DFT results

According to MACE-MPA-0 (machine-learned potential), Fe$_{2}$CoNi$_{2}$ [R$\bar{3}$m] has an average volume per atom of 11.5 Å3/atom. In experiments on Al2O3 (R-3c), the volume is 8.50 Å³/atom (diffraction). At the PET-OMat-S (machine-learned potential) level, Al$_{2}$O$_{3}$ (aluminum(III) oxide) [Fdd2] shows an average volume per atom of 8.6 Å3/atom. In experiments on Si3N4 (P63/m), the volume is 10.39 Å³/atom (200 K, diffraction). According to PBE+D3(BJ), willemite-II trisilicon tetranitride has an average volume per atom of 9.6 Å3/atom. At the MACE-MPA-0 (machine-learned potential) level, Ca$_{3}$MnO$_{4}$ [Pm$\bar{3}$m] shows an average volume per atom of 13.5 Å3/atom. When Co (P63/mmc) is measured, the volume is 11.07 Å³/atom (diffraction). At the MACE-MPA-0 (machine-learned potential) level, hcp cobalt metal shows an average volume per atom of 10.9 Å3/atom. At the GGA-PBE level, W$_{2}$MoO$_{9}$ [Cmmm] (uniaxially strained by -1.6% along [001]) shows an average volume per atom of 15.1 Å3/atom. At the GGA-PBEsol level, IrCu$_{2}$Al$_{6}$ [P2/m] shows an average volume per atom of 16.3 Å3/atom. At the GGA-PBE level, WSi$_{2}$C$_{3}$ [P3m1] shows an average volume per atom of 11.3 Å3/atom. According to GGA-PBEsol, PtNiTe$_{2}$ [R3m] (-0.8% equibiaxial strain in (0001)) has an average volume per atom of 20.6 Å3/atom. According to Stillinger-Weber (force field), ordered HgS$_{0.8}$Te$_{0.2}$ [I$\bar{4}$m2] has an average volume per atom of 26.6 Å3/atom. Experimentally, NiAl (Pm-3m) has a volume of 11.96 Å³/atom (diffraction). At the r²SCAN level, B2 NiAl [Pm-3m] shows an average volume per atom of 11.8 Å3/atom. According to LDA, AlB$_{3}$As$_{4}$ [Pmm2] has an average volume per atom of 19.1 Å3/atom. At the r²SCAN level, Ti$_{4}$MoAl$_{3}$ [Cm] (-2% equibiaxial strain in (100)) shows an average volume per atom of 15.8 Å3/atom. When unstrained NiP2 (C2/c) is measured, the volume is 14.50 Å³/atom (diffraction). At the MACE-MPA-0+D3(BJ) (machine-learned potential) level, monoclinic nickel diphosphide (-1.6% equibiaxial strain in (100)) shows an average volume per atom of 13.9 Å3/atom. Experiment gives unstrained Pb2MoO5 (C2/m) a volume of 16.98 Å³/atom (diffraction). According to PET-OMat-S (machine-learned potential), Pb2MoO5 [C2/m] (-1% uniaxial strain along [010]) has an average volume per atom of 18.3 Å3/atom. According to LDA, Cd4S3Te [P3m1] (-1.2% biaxial strain in the (0001) plane) has an average volume per atom of 25.4 Å3/atom. According to PET-OMat-S (machine-learned potential), Mg$_{3}$MnO$_{4}$ [Pm$\bar{3}$m] (-1% equibiaxial strain in (001)) has an average volume per atom of 10.1 Å3/atom. According to CHGNet 0.3.0 (machine-learned potential), ordered W$_{0.5}$Mo$_{0.5}$ [Cmmm] (+4.5% equibiaxial strain in (010)) has an average volume per atom of 16.5 Å3/atom. According to GGA-PBEsol, In$_{2}$GaAlO$_{6}$ [R3] has an average volume per atom of 10.6 Å3/atom. At the GGA-PBEsol level, Pt$_{6}$GeSi$_{2}$ [P$\bar{6}$2m] (uniaxially strained by -1% along [11$\bar{2}$0]) shows an average volume per atom of 14.7 Å3/atom. At the SevenNet-l3i5+D3(BJ) (machine-learned potential) level, Cs$_{3}$BrI$_{2}$ [C2/m] (+1% equibiaxial strain in (010)) shows an average volume per atom of 45.5 Å3/atom. At the LDA level, ordered In$_{0.75}$Al$_{0.25}$N [Cmmm] shows an average volume per atom of 11.4 Å3/atom. According to GGA-PBE, TcO$_{2}$ (technetium(IV) oxide) [I4$_{1}$/amd] has an average volume per atom of 12.7 Å3/atom. According to PET-OMat-S (machine-learned potential), LiZnSb [P63mc] (+1.2% uniaxial strain along [010]) has an average volume per atom of 20.8 Å3/atom.